Simulation summary

| compound | symmetry | observed | theory | volume [A^3/atom] |
|---|---|---|---|---|
| Cd2PSb3Sn2 | No. 5 | - | r²SCANh | 32.0 |
| α-Bi2O3 | - | volume 16.51 Å³/atom (diffraction) | DFT-r2SCAN | 16.7 |
| 211 MAX phase AlCNb2 | - | - | DFT-r2SCAN | 14.6 |
| MgO4Ru | No. 13 | - | r²SCAN+rVV10 | 10.6 |
| B4Ti3Zn | No. 47 | - | DFT-r2SCAN | 10.1 |
| Zr2GeN | P63/mmc | - | DFT-PBEsol | 15.5 |
| MoSi | No. 129 | - | DFT-PBEsol | 13.8 |
| Ca3LiO6Os | No. 167 | volume 12.17 Å³/atom (290 K, diffraction) | DFT-r2SCAN | 12.1 |
| Pt3Te2 | No. 155 | - | r²SCAN+rVV10 | 20.9 |
| Tl2Cu2Zr3Se8 | C2/m | - | r²SCAN+rVV10 | 24.3 |
| CdNi | No. 227 | volume 15.39 Å³/atom (diffraction) | DFT-r2SCAN | 15.2 |
| Ba5Nb4O15 | P-3m1 | volume 14.28 Å³/atom (298 K, diffraction) | DFT-r2SCAN | 14.4 |
| Rb2NpF6 | Cmcm | - | DFT-r2SCAN | 17.4 |
| O3Sn2Sr | No. 54 | - | r²SCAN+rVV10 | 22.4 |
| MgNZr4 | No. 15 | - | DFT-r2SCAN | 20.0 |
| CoFeSiV | No. 216 | - | DFT-r2SCAN | 11.1 |
| GeSe2 | Fdd2 | - | HSE06+D3 | 27.9 |
| KPRu | No. 129 | - | r²SCAN+rVV10 | 21.8 |
| KLiSe | P4/nmm | volume 24.62 Å³/atom (diffraction) | r²SCAN+rVV10 | 23.9 |
| S2Si | No. 14 | S2Si (I-42d): volume 21.34 Å³/atom (diffraction) | rev-vdW-DF2 | 22.8 |
| CoK2O2 | No. 14 | - | DFT-r2SCAN | 18.8 |
| GeLiSbTe3 | No. 1 | - | r²SCANh | 29.4 |
| Y7ZrNb8O32 | P1 | - | r²SCANh | 12.1 |
| As3Sr2Zn2 | No. 12 | volume 23.86 Å³/atom (173 K, diffraction) | DFT-r2SCAN | 24.0 |
| Sr16CrGe15O48 | Fm-3m | - | r²SCANh | 10.9 |
| CuPdRbSe5 | No. 11 | - | DFT-r2SCAN | 25.9 |
| cubic B12Sc | - | volume 7.80 Å³/atom (diffraction) | DFT-r2SCAN | 7.8 |
| S6Sb3Tb | No. 11 | - | r²SCAN+rVV10 | 24.4 |
| Ag16Hg7O32RuSi8 | No. 1 | - | DFT-r2SCAN | 14.1 |
| NSnTi2 | No. 194 | - | DFT-r2SCAN | 14.5 |
| Cr2HgSe4 | No. 227 | - | DFT-r2SCAN | 22.7 |
| Ag12Al11S12SbSe12 | No. 1 | - | r²SCANh | 23.2 |